Crystal, Symmetry, Case, Method, Remark, Theoretical energy band gap [eV], experiment
orthorhombic Ba2GeO4, "Ama2, #40", -, LDA, -, 3.5, -
hexagonal Sc3CuIn3Si2, "P-62m, #189", -, AM05, -, 0.0, -
tetragonal Mo2RhCu, "P4/mmm, #123", on the lattice of Mo2RhPt, PBEsol+DMFT, -, 0.0, -
Hf2Pt2Se7Te, P3m1, -, PBEsol+SOC, -, 0.0, -
tetragonal WCu2Ag, "P4/mmm, #123", -, HSE06, -, 0.0, -
Zn5S3Se2, Cm, -, vdW-DF2, -, 1.0, -
tetragonal RbNaMg2Sb2, "P4mm, #99", on the lattice of RbNaMg2As2, HSE06, -, 1.4, -
ScRhCu4, F-43m, -, HSE06, -, 0.0, -
CaTe3, Aea2, -, ωB97X, doubtful, 4.6, -
tetragonal CsLiTe, "P4/nmm, #129", -, HSE06, -, 3.1, -
monoclinic AuAlS2, "C2/c, #15", -, HSE06, -, 1.5, -
rhombohedral Zn3Si5, "R-3m, #166", -, r2SCAN, -, 0.0, -
rhombohedral CuGeSbTe, "R3m, #160", +3.6% shear strain between [0001] and [11-20], HISS, -, 0.0, -
triclinic CuHg2GaTeSe2S, "P1, #1", -, vdW-DF-cx, -, 0.0, -
cubic ReSSe, "F-43m, #216", -, PBEsol, -, 0.4, "ReSSe (alloy, P-1): optical gap 1.39 eV (exciton peak in optical absorption)"
HfTeH2, R-3m, -, r2SCAN+rVV10, -, 0.2, -
monoclinic Au2HgSiS3Se, "Cm, #8", -, GW (G₀W₀@PBE), -, 1.5, -
monoclinic Cd2Ge2AsP3, "C2, #5", -, GW (G₀W₀@HSE06), -, 1.6, -
orthorhombic TiV2Ga3, "Cmmm, #65", +1.2% uniaxial strain along [010], HSE06, -, 0.0, -
Ag4C2SO5, Pm, -, HSE06, -, 1.7, -
SnO2, P21, -, HSE06, -, 3.8, "SnO2 (phase not stated): band gap 3.6 eV (bulk, approximate)"
Cd3Hg3Se2S4, Cm, -, HISS, -, 1.5, -
rhombohedral ordered ZnS0.8Se0.2, "R3m, #160", -, HSE06, -, 2.7, -
tetragonal CdSb2, "P43212, #96", -, HSE12+SOC, -, 1.3, -